First-principles data

Formula & Space group & Case & observed & Theory & Result \\
\hline
hcp Ru & P63/mmc & - & a = 2.699, c = 4.273 Å (hcp) & DFT-PBE & lattice constant a 2.721 Å; lattice constant c 4.289 Å \\
monoclinic platinum palladium silicide (Pt3PdSi4) & Pm & - & - & DFT-PBEsol & lattice constant a 5.574 Å; lattice constant b 3.567 Å; lattice constant c 5.957 Å \\
trigonal lithium calcium phosphide (LiCaP) & P31m & - & - & DFT-r2SCAN & lattice constant a 6.986 Å; lattice constant c 4.140 Å \\
C54 TiSi2 & Fddd & - & a = 4.8, b = 8.27, c = 8.55 Å (quoted from Rosenkranz and Frommeyer, on the paper's own axes), density = 3.9 g/cm³ (orthorhombic) & DFT-PBEsol & lattice constant a 4.768 Å; lattice constant b 8.192 Å; lattice constant c 8.508 Å; density 4.158 g/cm³; mean distance to the nearest neighbour 2.526 Å; shortest distance between two atoms 2.520 Å \\
Ge2TeSe & R3m & - & - & DFT-PBEsol & lattice constant a 4.041 Å; lattice constant c 40.62 Å \\
cubic Te (tellurium) & Pm-3m & - & Te (hexagonal (trigonal symmetry), P3121): density = 6.24 g/cm³ (298 K) & DFT-PBEsol & lattice constant a 3.150 Å; density 6.778 g/cm³; mean distance to the nearest neighbour 3.150 Å; mean distance from Te to its 6 nearest neighbours 3.150 Å \\
rhombohedral ordered Mg0.5Zn0.5O & R3m & - & - & DFT-PBE & lattice constant a 3.270 Å; lattice constant c 15.90 Å; density 4.118 g/cm³; mean distance to the nearest neighbour 1.991 Å; shortest distance between two atoms 1.986 Å \\
orthorhombic ScCuOS & Pmm2 & substitutional zinc on the copper site, doped with 12.5% zinc & - & DFT-PBE & lattice constant a 3.745 Å; lattice constant b 4.081 Å; lattice constant c 3.964 Å; mean distance from the doped site to its 4 nearest neighbours 2.167 Å; change in volume per atom 0.534 % \\
WSTe & P-6m2 & I substituting for Te, 1 in 8 & - & PBE+D3(BJ) & lattice constant a 3.311 Å; lattice constant c 12.92 Å; change in volume per atom -0.066 % \\
PbSi4CGe4 & Imm2 & Sb substituting for Ge (site 1 of 4), 5% Sb & - & DFT-r2SCAN & lattice constant a 3.684 Å; lattice constant b 3.935 Å; lattice constant c 28.99 Å; mean distance from the doped site to its 2 nearest neighbours 2.562 Å; change in volume per atom 2.048 % \\
trigonal Sn3SiGe5C9 & P31m & - & - & DFT-PBEsol & lattice constant a 5.766 Å; lattice constant c 8.183 Å \\
monoclinic scandium gallium aluminum nitride (ScGa3Al2N6) & Cm & substitutional carbon on the nitrogen site (next to 2 Ga and 2 Sc), doped with 8.33% carbon & - & DFT-r2SCAN & lattice constant a 11.80 Å; lattice constant b 3.200 Å; lattice constant c 7.671 Å; mean distance from the doped site to its 4 nearest neighbours 2.030 Å; change in volume per atom 1.047 % \\
tetragonal ordered Cs0.5Rb0.5Cl & P4/mmm & biaxially strained by +2% in the (001) plane & - & DFT-PBE & lattice constant a 4.185 Å; lattice constant c 8.152 Å \\
trigonal ordered WSe0.5Te1.5 & P3m1 & substitutional tantalum on the tungsten site (next to 3 Se and 3 Te), doped with 25% tantalum & - & rev-vdW-DF2 & lattice constant a 3.511 Å; lattice constant c 13.79 Å; mean distance from the doped site to its 6 nearest neighbours 2.699 Å; change in volume per atom 1.556 % \\
trigonal magnesium cadmium zinc sulfide (MgCd3Zn2S6) & P3m1 & - & - & DFT-PBE & lattice constant a 4.043 Å; lattice constant c 19.96 Å \\
dhcp cobalt & - & - & Co (α, hcp, P63/mmc): density = 8.7 g/cm³ & DFT-PBEsol & lattice constant a 2.456 Å; lattice constant c 7.960 Å; density 9.418 g/cm³; mean distance to the nearest neighbour 2.443 Å; shortest distance between two atoms 2.443 Å \\
rhombohedral ordered Sn0.25Si0.75C & R3m & substitutional boron on the carbon site (site 1 of 2), -0.5% biaxial strain in the (111) plane (indexed on the ordered cell), 1 in 16 & - & DFT-PBEsol & lattice constant a 6.364 Å; lattice constant c 7.851 Å; mean distance from the doped site to its 4 nearest neighbours 2.011 Å; change in volume per atom 0.063 % \\
orthorhombic NaCd intermetallic & Pmmn & - & - & DFT-PBEsol & lattice constant a 3.138 Å; lattice constant b 5.156 Å; lattice constant c 5.955 Å; density 4.668 g/cm³; mean distance to the nearest neighbour 3.137 Å; shortest distance between two atoms 3.137 Å \\
rhombohedral ordered CdSe0.5Te0.5 & R3m & substitutional bismuth on the selenium site, on 1 of 7 sublattice sites & - & DFT-PBEsol & lattice constant a 4.494 Å; lattice constant c 21.75 Å; mean distance from the doped site to its 4 nearest neighbours 2.847 Å; change in volume per atom 1.753 % \\
TiCu & - & (001) film, about 12 Å thick & - & DFT-PBE & lattice constant a 3.125 Å; mean distance to the nearest neighbour 2.595 Å; height between the outermost atoms 9.968 Å \\
tetragonal AuTl2 intermetallic & I4/mcm & substitutional lead on the thallium site, doped with 25% lead & - & DFT-PBE & lattice constant a 7.484 Å; lattice constant c 5.683 Å; mean distance from the doped site to its 15 nearest neighbours 3.570 Å; change in volume per atom -0.667 % \\
monoclinic sodium niobium oxide (Na2Nb4O11) & C2/m & - & - & DFT-PBEsol & lattice constant a 16.03 Å; lattice constant b 3.772 Å; lattice constant c 11.13 Å \\
trigonal ordered AlTe0.25Se0.25S0.5 & P3m1 & substitutional germanium on the aluminum site (site 3 of 4), on 1 of 16 sublattice sites & - & PBE+D3(BJ) & lattice constant a 3.713 Å; lattice constant c 16.08 Å; mean distance from the doped site to its 4 nearest neighbours 2.600 Å; change in volume per atom -1.189 % \\
orthorhombic SiO2 (silicon dioxide) & Fddd & - & - & DFT-PBEsol & lattice constant a 4.734 Å; lattice constant b 9.486 Å; lattice constant c 14.79 Å \\